Computed values

Hf3Zr2N5 (space group C2/m), Ta substituting for Zr, 1 in 6; PET-OMat-S (machine-learned potential); ΔE_sub 1.8 eV
rhombohedral tetraaluminium tricarbide (space group R-3m, no. 166), (11-20) surface, 6.7 Å film; r²SCAN+D3(BJ); ionization potential (IP) 4.9 eV
monoclinic AlGaInN3 (space group Cm, no. 8), (010) surface, 4.9 Å film; LDA; ionization potential (IP) 5.3 eV
SiO2 (space group P213), neutral O vacancy (site 2 of 2), 24-atom cell, Si-rich; PBE+D3(BJ) (remark: doubtful: it includes the strain energy of another functional's geometry); E_f 0.9 eV
Cu2CdTiS4 (space group I-42m); PBE; orientationally averaged effective hole mass (harmonic average) 1.046 m_0
orthorhombic ordered Mg0.25Zn0.75O (space group Cmc21, no. 36); HSE06@PBE; calculated energy band gap 3.1 eV; vs observed: Mg0.25Zn0.75O (alloy, P63mc): band gap 3.83 eV (film, optical absorption)
NiAl (nickel monoaluminide), (110) film, about 10 Å thick, with In for the outermost Al; WC; near-Fermi-level density of states (DOS, window half-width ≈ 0.2 eV) 0.513 states/eV per atom
rhombohedral ordered LiTa0.5Nb0.5O3 (space group R3, no. 146), neutral V_Li center (site 1 of 2), 40-atom cell; r2SCAN; calculated width of the largest electronic gap close to E_F 4.514 eV; calculated E_gap (HOMO-LUMO) 0.000 eV
orthorhombic ordered GaP0.5Sb0.5 (space group Pmn21, no. 31), (100) surface, 8.3 Å film; PBE; E_vac − E_CBM 3.8 eV
orthorhombic ordered Hf0.25Zr0.75N (space group Fmmm, no. 69); PBE; near-Fermi-level density of states (DOS, window half-width ≈ 0.4 eV) 0.311 states/eV per atom
anatase titanium(IV) oxide, under +0.75% of biaxial strain in the (001) plane; r2SCAN; calculated width of the largest electronic gap close to E_F 2.604 eV; calculated E_gap (HOMO-LUMO) 2.604 eV; vs observed: unstrained TiO2 (anatase, I41/amd): band gap 3.14 eV (powder, single-beam photoacoustic spectroscopy)
tetragonal Ru2YSi2 (space group I4/mmm, no. 139), neutral V_Y center, 25-atom cell; PBE; near-Fermi-level density of states (DOS, window half-width ≈ 0.4 eV) 0.517 states/eV per atom
A-lanthanum sesquioxide, neutral La_i center, 30-atom cell, La-rich; SevenNet-0 (machine-learned potential); E_f 4.0 eV
orthorhombic PtNa2O2 (space group Immm, no. 71), (010) surface, 7.0 Å film; PET-OMAD-S (machine-learned potential); surface energy per unit area 0.7 J/m²
rutile VO2 (space group P42/mnm); MACE-MPA-0 (machine-learned potential) (remark: doubtful: it relaxed to a cell whose proportions differ from the given one's by over 8%); mean atomic volume 10 Å^3/atom; vs observed: volume 9.77 Å³/atom (diffraction)
scheelite-type NaO4I (space group I41/a), (001) surface, 11.7 Å film; PBE0@PBE; E_vac − E_CBM 4.9 eV
orthorhombic WTa (space group Cmmm, no. 65), (100) surface, 11.1 Å film; PBE; WF 4.0 eV
Cd3Hg2Te5 (space group Cm), Bi substituting for Cd (site 3 of 3), 1 in 9; PBE; calculated E_gap (HOMO-LUMO) 0.000 eV
rhombohedral Cr2LaBO6 (space group R32, no. 155), neutral Cr_La center, 40-atom cell; PBE; calculated width of the largest electronic gap close to E_F 0.795 eV; calculated E_gap (HOMO-LUMO) 0.795 eV
Ta2Mo2CN (space group I-4m2); SevenNet-l3i5 (machine-learned potential); compression modulus 225 GPa
LiInAsCl (space group R3m), (11-20) surface, 8.4 Å film; HSE06@PBE; ionization potential (IP) 5.7 eV
ordered GaTe0.5Se0.5, sheet; PBE; formation enthalpy -0.5 eV atom⁻¹
monoclinic ZrSe3 (zirconium triselenide) (space group P21/m, no. 11); PBE+D3(BJ); mean spacing of neighbouring layers 9.248 angstrom
rhombohedral ordered Sc0.4In0.2Al0.4N (space group R-3m, no. 166), neutral V_Al center, 40-atom cell; PBE (remark: doubtful: the moment doesn't fit the electron count, so bands are partly filled on this k-mesh); total spin moment m_s of the cell 1.428 Bohr magnetons; highest spin magnetic moment among all atomic sites 0.236 Bohr magnetons
Si2N2O (space group Cmc21), Sb substituting for Si, 1 in 12; PBE (remark: doubtful); ΔE_sub 6.1 eV
Pb5SSe4 (space group Immm); PBE (remark: doubtful); orientationally averaged effective hole mass (harmonic average) 0.136 m_0
stumpflite (PtSb), (10-10) surface, 11.0 Å film; WC; WF 4.5 eV
Ce2SiGe (space group Pmn21); LDA; formation enthalpy -0.6 eV atom⁻¹
K2O (space group P-3), (0001) surface, 4.5 Å film; PBE; ionization potential (IP) 1.7 eV
cubic perovskite strontium titanium trioxide, N_O center, 4.17% N; PBEsol; calculated width of the largest electronic gap close to E_F 1.213 eV; calculated E_gap (HOMO-LUMO) 0.000 eV; vs observed: undoped SrTiO3 (perovskite, Pm-3m): band gap 3.3 eV
rhombohedral InBNAs (space group R3m, no. 160), (11-20) surface, 6.9 Å film; PBEsol; E_vac − E_CBM 4.5 eV
tetragonal W3TaSi8 (space group P4/mmm, no. 123), Mo_W center (site 2 of 2), 1 in 6; LDA (VWN); near-Fermi-level density of states (DOS, window half-width ≈ 0.4 eV) 0.230 states/eV per atom